DFT (PBE) predicts that GdBO3 (Pnma) has a magnetic moment of 0.00 μB/atom. Measurements on GdBO3 (C2/c) find a saturation moment per atom of 1.32 μB (powder, 2 K, magnetisation saturated in 9 T).
r2SCAN meta-GGA predicts that Li3BO3 (P21/c) has a magnetic moment of 0.00 μB/atom.
DFT (PBE) predicts that Lu6FeSb2 (P-62m) has a formation energy of -0.53 eV/atom.
the RPA on the volume (on PBEsol's orbitals) predicts that Ba2BiI (R-3m) has a volume by the RPA of 45.72 Å³ per atom.
r2SCAN+U fit to orders predicts that RbMnF4 (C2/m) (transition: Curie) has a Curie-Weiss temperature by the fit to orders of 150 K, a magnon bandwidth by the fit to orders of 37 meV and a spin-wave stiffness by the fit to orders of 22 meV Å². In the lab, RbMnF4 (P21/c) shows a Curie-Weiss temperature of -7 K (powder, magnetic susceptibility).
r2SCAN+U+rVV10 fit to orders, mean field predicts that rutile-type VF2 has a mean-field Néel temperature by the fit to orders of 30 K.
DFT-LDA gives EuIrGaSn (C2/m) a largest atomic moment of 6.61 μB, a magnetisation of 0.99 T, a size of the spin polarisation at Fermi level of 44 % and a lead of parallel spins over the best other order of 4 meV per magnetic atom.
r2SCAN+rVV10 predicts that Ba2BeP2 (Pnma) has a density of 4.26 g/cm³, an energy above competing phases of -5 meV/atom and a cohesive energy of 4.16 eV/atom.
r2SCAN meta-GGA predicts that Na2CaSiO4 (I-4) has a magnetic moment of 0.00 μB/atom.
r2SCAN meta-GGA gives KZnNiF7 (Imma) a magnetic moment of 0.00 μB/atom.
r2SCAN meta-GGA gives beta-NaVO3 (Pnma) a formation energy of -2.49 eV/atom. Experimentally, NaVO3 (C2/c) has a formation enthalpy of -1151 kJ/mol (298 K).
r2SCAN meta-GGA predicts that Lu2In2Zr3O12 (P1) has a density of 7.30 g/cm³, an energy above competing phases of 42 meV/atom and a cohesive energy of 6.64 eV/atom.
diffusion Monte Carlo on cohesion (with LDA's fixed nodes, against r2SCAN) gives AlSb (F-43m) a correction by diffusion Monte Carlo to the cohesive energy of -0.04 eV per atom.
r2SCAN with spin-orbit coupling gives Ca2CdAs2 (Cmc21) a Rashba coefficient of the conduction edge in r2SCAN of 0.02 eV Å and a valley splitting of the valence edge in r2SCAN of 0.000 meV.
r2SCAN+rVV10 gives CsSbTe2 (R-3m) a bulk modulus of 29 GPa.
r2SCAN meta-GGA predicts that Ca2TiF6 (P-3m1) has a volume of 12.7 Å³/atom.
r2SCAN meta-GGA predicts that V2CoB6 (P6/mmm) (spin-unpolarized) has a volume of 7.7 Å³/atom.
r2SCAN meta-GGA predicts that 1T-Li2NiO2 has a bulk modulus of 130 GPa.
DFT (PBE) predicts that T′-Nd2CuO4 (I4/mmm) has a volume of 14.0 Å³/atom. In the lab, it shows a volume of 13.53 Å³/atom (diffraction).
r2SCAN+U gives Bi3CrO6 (P21/m) a largest atomic moment of 2.42 μB, a magnetisation of 0.00 T and a lead of parallel spins over the best other order of -9 meV per magnetic atom.
RPBE against the same mixture gives MgBe2H6 (Ibam) (compare: mixture) an energy in RPBE above the mixture of its competing phases of 7 meV per atom.
r2SCAN meta-GGA predicts that Fe2IrPd (I4/mmm) has a magnetic moment of 0.00 μB/atom.
r2SCAN+U predicts that Cs5CoCl4F4 (P4/mmm) has a largest atomic moment of 3.05 μB, a magnetisation of 0.00 T and a lead of parallel spins over the best other order of -112 meV per magnetic atom.
HSE06 hybrid DFT predicts that CsNa2BP2 (I4/mmm) has a calculated band gap of 2.68 eV.